First-principles data

When Zn2P2S6 (space group C2/m) is calculated with PBE, the formation enthalpy is -0.41 eV/atom.

Experiment gives LiGaO2 (Pna21) an optical gap of 5.6 eV (at an unstated temperature, on a sample made by ion exchange). We ran vdW-DF-cx on the lithium gallium oxide LiGaO2 (space group Pna21) and found that its calculated lowest direct bandgap is 3.28 eV.